As measured, bulk SiO2 (quartz, P3121) has a band gap of 9.0 eV (approximate). We ran HSE06@PBE on the (0001) surface of alpha-quartz SiO2 [P3221] (9.1 Å film) and found that its calculated VBM–CBM gap is 5.6 eV.
When the tetragonal ThCoSi3 (100) surface [I4mm, No. 107] (film 10.3 angstroms in thickness) is calculated with DFT (PBEsol), the calculated VBM–CBM gap is 0.0 eV.
When a (11-20) film of ScInN2 (about 8 Å thick ({110} on the underlying cubic axes), with Sb for the outermost N) is calculated with HSE06 hybrid DFT, the calculated VBM–CBM gap is 0.0 eV.
When a sheet of MoSeTe [P63mc] (3 layers) is calculated with PBE+D3(BJ), the calculated VBM–CBM gap is 0.2 eV.
We ran r2SCAN meta-GGA on a thin film exposing the (11-20) face of MgZn4S5 (thickness t ≈ 8 Å (ordered-cell indices), Te substitution at the outermost S sites) and found that its calculated VBM–CBM gap is 2.8 eV.
When monoclinic In3AlN4 [C2/m, No. 12] is calculated with LAK, the calculated VBM–CBM gap is 1.5 eV.
In the lab, bulk GaAs (F-43m) shows a band gap of 1.43 eV (bulk). When the (110) surface of zinc-blende GaAs [F-43m] (4.1 Å film) is calculated with DFT (PBEsol), the calculated VBM–CBM gap is 1.6 eV.
Experiment gives NaYS2 (R-3m) an optical gap of 4.01 eV (at room temperature, from photoluminescence excitation spectra, on an Eu-doped single crystal). When the rhombohedral NaYS2 (11-20) surface [R-3m, No. 166] (film 7.9 angstroms in thickness) is calculated with HSE06@PBE, the calculated VBM–CBM gap is 3.6 eV.
When cubic MgZnAl4O8 [F-43m, No. 216] is calculated with MS2, the calculated VBM–CBM gap is 4.7 eV.
When monoclinic Al6PSb3As2 [Pm, No. 6] is calculated with DFT (PBEsol), the calculated VBM–CBM gap is 0.6 eV.
We ran DFT (PBEsol) on the (001) surface of TaAs2 [C2/m] (20.2 Å film) and found that its calculated VBM–CBM gap is 0.0 eV.
In the lab, PdTe2 (C6, P-3m1) shows a band gap of 0 eV (a metal, no gap). We ran HSEsol on cubic PdTe2 [Pa-3, No. 205] (remark: doubtful: the step to a band edge, which was taken from another method's bands, may not hold here) and found that its calculated VBM–CBM gap is 0.0 eV.